TlHf2S4 (P2/c); DFT (r2SCAN); ρ 6.36 g/cm3; energy above the convex hull of competing phases 1 meV per atom; atomisation energy per atom 5.36 eV/atom; total DOS at the Fermi energy 0.32 per eV per atom
NbV5C3 (C2/m), (110) surface plane; DFT (r2SCAN); specific surface energy 2.97 J/m²
Y4Ga2O9 (P2_1/c), (001) surface plane; DFT (r2SCAN); specific surface energy 1.32 J/m²
Th4N5 (R3m), spin-paired calculation; r2SCAN+D4; ρ 10.65 g/cm3; total DOS at the Fermi energy 0.337 per eV per atom
TiGeSe3 (Fddd); r2SCAN+rVV10; V/N 23.1 Å³ per atom
KInSe2 (C2/c); HSE06+D3; magnetic moment per atom 0.00 Bohr magnetons per atom
Ba16TiOsW6O40 (Cm), pH: 7; a Pourbaix diagram (r2SCAN, with tabulated energies of ions and oxides); Gibbs free energy relative to the stable Pourbaix phases at 1.23 V and pH 7 0.26 eV/atom; fraction of non-O, non-H atoms dissolved or released as gas at pH 7 and 1.23 V 96 %; Pilling–Bedworth ratio for the O-containing solids formed at pH 7 and 1.23 V 0.0
Li2Ba2Mg2Al2GeSiN8 (P-4); PBEsol, at the ground state's structure; estimated energy of the trivalent cerium 5d state below the bottom of the conduction band 0.92 eV